{"formula": "antifluorite lithia", "xc": "r2SCAN+D3(BJ)", "remark": "without LO-TO splitting", "highest optical phonon frequency at Γ [cm⁻¹]": 565, "experiment": "highest zone-centre phonon = 520 cm⁻¹ (antifluorite, powder, Raman spectroscopy)"}
{"formula": "elemental silver", "sg": "Fm-3m", "case": "(110) plane strained biaxially by +0.75%", "xc": "SCC-DFTB (tight binding)", "cell volume per atom [Å^3/atom]": 19.4, "experiment": "unstrained Ag (Fm-3m): volume = 17.06 Å³/atom (diffraction)"}
{"formula": "K2NaZnF6", "sg": "Fm-3m", "xc": "rMS-RPBEl", "remark": "doubtful: the average over energy may be far from the value at the Fermi level itself, and can even change the other way", "DOS near EF (about ±0.2 eV) [states/eV per atom]": 0.884}
{"formula": "Zn5Se3STe", "sg": "Cm", "xc": "GW (G₀W₀@HSE06)", "calculated lowest direct bandgap [eV]": 2.557}
{"formula": "CaNiSiGe2", "sg": "I4mm", "xc": "HSE06 hybrid DFT", "calculated Eg [eV]": 0.00}
{"formula": "CsK2I3", "sg": "P-3m1", "xc": "DFT (PBEsol)", "remark": "without LO-TO splitting", "highest optical phonon frequency at Γ [cm⁻¹]": 124}
{"formula": "Pb3Zn2Se2Te3", "sg": "R3m", "case": "lattice fixed to that of Hg3Zn2Se2Te3", "xc": "r2SCAN meta-GGA", "lowest Γ-point phonon frequency excluding acoustic modes (imaginary reported as negative) [cm⁻¹]": -46.24}
{"formula": "IrCu2Ga", "sg": "P4/mmm", "xc": "HSE06 hybrid DFT", "remark": "doubtful: differences from other cells or methods may come from unequal k-meshes, smearings or other settings; without LO-TO splitting", "highest optical phonon frequency at Γ [cm⁻¹]": 231}